formula & space group & case & experimental value & theory & remark & result \\
\hline
NbTaC & Fmmm, no. 69 & - & - & DFT-PBEsol & - & elastic Debye temperature 476.1 K \\
NiCuSrP$_{2}$ & I$\bar{4}$m2, no. 119 & - & - & DFT (r2SCAN) & - & resistivity times mean free path, ρλ (along c) 17.74 10⁻¹⁶ Ω m² \\
CrB-type YGe & Cmcm, no. 63 & +2.4% [010]/[100] shear strain & - & DFT-PBEsol & - & density of states within about 0.2 eV of the Fermi level 0.494 states/eV per atom; mean Fermi velocity 4.612 10⁵ m/s; energy relative to the unstrained cell 2.149 meV/atom; shear stress 1.296 GPa \\
CsRbLi4BiSb & Pmm2, orthorhombic & at 2 GPa & - & PBEsol+D3(BJ) & - & calculated smallest direct gap 0.851 eV \\
InAgS$_{2}$ & R3m, no. 160 & - & - & DFT-PBEsol & - & lowest optical phonon at the zone centre (negative if imaginary) 33.76 cm⁻¹ \\
AlB$_{4}$N$_{5}$ & Imm2, no. 44 & -1% biaxial strain parallel to (001) & - & DFT (r2SCAN) & - & volume 6.6 Å³ per atom \\
TiHf$_{2}$C$_{2}$ & R$\bar{3}$m, no. 166 & - & - & optB88-vdW & - & density of states within about 0.2 eV of the Fermi level 0.481 states/eV per atom \\
Sr2RuInO6 & Fm-3m & - & - & DFT (r2SCAN) & not the ground state; doubtful & hole mass (harmonic mean over directions) 1.829 m_e \\
HgMgSrN$_{2}$ & I4mm, no. 107 & - & - & DFT (r2SCAN) & - & density 6.509 g/cm³; mean distance to the nearest neighbour 2.132 Å; lattice constant a 3.629 Å; lattice constant c 13.19 Å \\
ThCdF$_{6}$ & Fm$\bar{3}$m, no. 225 & - & - & DFT-PBEsol & - & lowest optical phonon at the zone centre (negative if imaginary) 21.45 cm⁻¹; mean electronic relative permittivity 2.082; long-wavelength refractive index (mean over directions) 1.443; birefringence (extraordinary less ordinary index) 0.000 \\
SrCo2P2 & P3221 & - & - & hybrid DFT (HSE06) & - & formation energy -0.61 eV per atom \\
LiCa2AgBr6 & R3 & +1.5% uniaxial strain along [1-100] & - & hybrid DFT (HSE06) & - & calculated band gap 4.58 eV \\
Cd$_{2}$CaCs$_{2}$S$_{4}$ & C2/m, no. 12 & - & - & WC & - & volume 28.2 Å³ per atom \\
SrMg$_{3}$ & Fm$\bar{3}$m, no. 225 & - & - & DFT-PBEsol & - & volume 27.5 Å³ per atom \\
BeK$_{2}$RbCsAs$_{2}$ & R3m, no. 160 & - & - & TM & - & mean electron effective mass 0.28 electron masses \\
Na$_{3}$Rb$_{2}$CsSb$_{2}$ & R$\bar{3}$m, no. 166 & - & - & DFT-PBEsol & - & shear modulus (Hill average) 5.97 GPa; Young's modulus (Hill average) 15.22 GPa; elastic constant C11 18.80 GPa; elastic constant C12 5.91 GPa; elastic constant C13 6.85 GPa \\
Sn$_{3}$Co$_{6}$NbZr$_{2}$ & Immm, no. 71 & - & - & DFT-PBEsol & - & lowest optical phonon at the zone centre (negative if imaginary) 93.99 cm⁻¹ \\
MoRu3Co2 & P-6m2 & - & - & DFT (r2SCAN) & - & net magnetic moment 0.63 μB per atom \\
Ge$_{2}$BiSbSe$_{5}$ & Cm, no. 8 & uniaxially strained by -0.5% along [100] & - & hybrid DFT (HSE06) & - & calculated smallest direct gap 0.549 eV; energy relative to the unstrained cell 0.127 meV/atom; uniaxial stress, positive in tension -0.266 GPa \\
Cu$_{3}$NiY$_{4}$ & P4/mmm, no. 123 & - & - & DFT (r2SCAN) & - & density of states within about 0.2 eV of the Fermi level 0.671 states/eV per atom \\
Cd$_{5}$S$_{2}$Se$_{2}$Te & R3m, no. 160 & - & - & PET-OMat-S (machine-learned potential) & - & elastic constant C44 28.10 GPa; Poisson's ratio (Hill average) 0.317; longitudinal speed of sound in a polycrystal 3.797 km/s; transverse speed of sound in a polycrystal 1.964 km/s; elastic Debye temperature 228.6 K \\
cubic Sr$_{2}$Si & - & - & - & hybrid DFT (HSE06) & - & calculated smallest direct gap 0.777 eV \\
Al$_{2}$GaN$_{3}$ & Imm2, no. 44 & (001) in-plane biaxial strain of +2%, no out-of-plane cell relaxation & Al2GaN3 (alloy, P63mc): band gap 4.87 eV (film, optical transmittance and reflectance) & hybrid DFT (HSE06) & - & calculated band gap 4.30 eV \\
CoTi$_{3}$ & Immm, no. 71 & - & - & DFT (r2SCAN) & - & lowest optical phonon at the zone centre (negative if imaginary) 143.6 cm⁻¹ \\